tetragonal HfNi7As2 in I4/mmm by PET-OMAD-S (machine-learned potential) => volume 12.9 Å^3/atom
Hf3Zr6Ti3Fe2Se4 in P31m by DFT (r2SCAN) => volume 18.3 Å^3/atom
ZrTi3Nb2Sb2 in I4mm by N12 => volume 18.2 Å^3/atom
trigonal LaLuO3 in P3m1 by SevenNet-0 (machine-learned potential) => volume 14.8 Å^3/atom
CoNiB2 in Pmc21 by DFT-PBEsol => volume 7.7 Å^3/atom
TiSe in Pnma by DFT (r2SCAN) => volume 17.5 Å^3/atom; vs experiment: volume 17.56 Å³/atom (diffraction)
rhombohedral La2CSe in R-3m by hybrid DFT (HSE06) => volume 24.6 Å^3/atom
orthorhombic Hf3Zr2Mn in Cmmm by MACE-MPA-0 (machine-learned potential) => volume 20.4 Å^3/atom
tetragonal BaPtGa in P4/nmm by DFT-PBEsol => volume 24.4 Å^3/atom
hexagonal LaC8 in P6/mmm by r2SCAN+SOC => volume 11.3 Å^3/atom
monoclinic Cu2Co8Ni in C2/m by PET-OMat-S (machine-learned potential) => volume 11.0 Å^3/atom
Mg4Cd6Se3STe6 in C2 by DFT-PBEsol => volume 31.0 Å^3/atom
tetragonal RhAu2Zn3 in P4/mmm by hybrid DFT (HSE06) => volume 15.1 Å^3/atom
monoclinic HfLi2Au2Hg in Cm by DFT-PBEsol => volume 17.3 Å^3/atom
Ba3SrCa4Sn4 in Pm by PET-MAD-S 1.6 (machine-learned potential) => volume 37.3 Å^3/atom
FeB in I41/amd by MACE-MPA-0 (machine-learned potential) => volume 7.8 Å^3/atom; vs experiment: FeB (Pnma): volume 8.23 Å³/atom (300 K, diffraction)
trigonal Mg2MnI6 in P-31m by rVV10 => volume 34.2 Å^3/atom
monoclinic Li3AlGa2O6 in Cm by MACE-MPA-0 (machine-learned potential) => volume 11.0 Å^3/atom
cubic Mg2AuAg in Fm-3m by DFT (r2SCAN) => volume 17.7 Å^3/atom
orthorhombic Sr5Ca in Pmmn by DFT (r2SCAN) => volume 54.2 Å^3/atom
monoclinic Zn3Si2GeP6 in C2 by MACE-MPA-0 (machine-learned potential) => volume 19.9 Å^3/atom
tetragonal FrCuF3 in I4/mcm by vdW-DF2 => volume 19.0 Å^3/atom
rhombohedral Ti3AlN in R-3m by PET-OMat-S (machine-learned potential) => volume 14.1 Å^3/atom
hexagonal Sr5Mg in P-62m by BLYP => volume 47.3 Å^3/atom